Q: What does r²SCAN give for CoSn4Th (#63)?
A: The calculated band gap is 0.0 eV.

Task: estimate the PBEsol result for delafossite ScAgO2 (R-3m).
Answer: mean atomic volume 14 Å³ per atom

Q: What does PET-OMAD-S (machine-learned potential) give for tetragonal potassium chlorostannate (+3.6% biaxial strain in the (001) plane)?
A: The mean atomic volume is 29 Å³ per atom.
Experimentally, unstrained K2SnCl6 (P4/mnc) has a volume of 27.61 Å³/atom (diffraction).

Q: What does PBEsol give for C15 ZrZn2 (Fd-3m) (at 7.5 GPa) (remark: without LO-TO splitting)?
A: The highest-frequency Γ mode without LO–TO splitting is 305 1/cm.

Task: estimate the PBEsol result for HfN2V2W (#99).
Answer: ρ0λ along c 13.47 10⁻¹⁶ Ω m²

Task: estimate the PBEsol result for AgIn4 (#139) (on the lattice of CuIn4).
Answer: DOS within ~0.2 eV of EF 0.407 states/eV per atom

Q: What does PET-OMat-S (machine-learned potential) give for ordered Hf0.25Ti0.75C (#12)?
A: The mean atomic volume is 11 Å³ per atom.

Task: estimate the PBE result for Ga2AlSb3 (I-4m2).
Answer: calculated band gap 0.4 eV

Q: What does HSE06 give for 4H-carborundum?
A: The calculated minimum direct band gap is 4.433 eV.
Experimentally, SiC (cubic, F-43m) has a smallest direct gap of 6.0 eV (300 K).

Q: What does PBEsol+D3 give for wurtzite gallium(III) antimonide (#186) (+3.38% shear strain between [1-100] and [11-20]) (remark: without LO-TO splitting)?
A: The highest-frequency Γ mode without LO–TO splitting is 229 1/cm.
Experimentally, unstrained GaSb (zinc blende, F-43m) has a highest zone-centre phonon of 225.6 cm⁻¹ (Raman scattering).

Q: What does PBE+U give for Al2Ni2O9Sb2 (#55)?
A: The ΔHf is -2.0 eV per atom.

Task: estimate the WC result for Na6OS5 (#143) (-1% uniaxial strain along [1-100]).
Answer: mean atomic volume 22 Å³ per atom

Q: What does PBE+D3(BJ) give for MoWS4 (P-3m1)?
A: The ρ_calc is 6.513 g/cc, the average distance from each atom to its closest neighbor is 2.404 Å, the lattice constant a is 3.151 Å, the unit-cell parameter c is 24.20 Å and the average of the 6 shortest interatomic distances from the W site is 2.407 Å.

Task: estimate the PBE+D3(BJ) result for Bi2Si3O9 (P63/m).
Answer: ΔHf -2.3 eV per atom

Task: estimate the r²SCAN result for MoO8TaV (#8) (-1.5% biaxial strain in the (100) plane).
Answer: CBM effective mass 1.22 m_0

Q: What does PBEsol give for EuGaO3 (#12) (+1.6% uniaxial strain along [100])?
A: The total magnetic moment per atom is 1.2 μB per atom.